Calculated properties

* VMoSe3Te [P3m1], at the lattice parameters of TaMoSe3Te: rVV10 average DOS within approximately ±0.2 eV of the Fermi level 0.336 states/eV per atom, spin polarisation near the Fermi level -55.69 %, largest single-site spin moment (m_max) 0.969 μ_B
* AgAlSiSe4 [I-4]: r²SCAN conduction-band effective mass 0.23 m_e
* NiCuGa [Amm2]: PBEsol average DOS within approximately ±0.2 eV of the Fermi level 0.380 states/eV per atom
* ordered SiS0.5Te1.5 [Cm]: rVV10 cell volume per atom 32.9 Å³ per atom
* Cd2YPO6 [R-3]: r²SCAN hole effective mass (harmonic mean over directions) 3.268 m_e
* rutile SnO2 [P42/mnm], -1.5% uniaxial strain along [110]: mBEEF strain energy 4.191 meV/atom, longitudinal stress in uniaxial tension (+) or compression (−) -6.247 GPa
* half-Heusler TaFeSb, +1.6% equibiaxial strain in (111): HSE06 calculated band-gap energy 1.55 eV [measured: unstrained TaFeSb (F-43m): band gap = 0.53 eV (room-temperature FTIR reflectance)]
* TiN [P-6m2]: PBEsol (remark: without LO-TO splitting) ω_max(Γ) 525 cm⁻¹